First-principles data

CoPd (Pmma) | LDA | DOS within ~0.2 eV of EF: 1.104 states/eV per atom | average Fermi velocity: 2.670 10⁵ m/s | spin polarisation in the vicinity of the Fermi level: -76.04 % | maximum local spin moment: 1.829 Bohr magnetons; vs measured: CoPd (alloy, Fm-3m): ordered moment = 2 μB (for Co, neutron diffuse scattering)
Sr4Al5Cd (Amm2, orthorhombic) | HSE06 | DOS within ~0.2 eV of EF: 0.501 states/eV per atom
UReB3 (P6_3/mmc, hexagonal), biaxial ε∥ = +3.6%, (0001) plane | r²SCAN | DOS within ~0.2 eV of EF: 0.780 states/eV per atom | ΔE vs. the undeformed cell: 54.79 meV per atom | mean biaxial stress (tension positive): 20.13 GPa
Mn5Pt (P-62m, hexagonal) | r²SCAN | DOS within ~0.2 eV of EF: 1.200 states/eV per atom | Hill shear modulus: 132.3 GPa | Hill-averaged Young's modulus: 347.3 GPa | C11: 461.0 GPa | C12: 261.9 GPa | C13: 188.9 GPa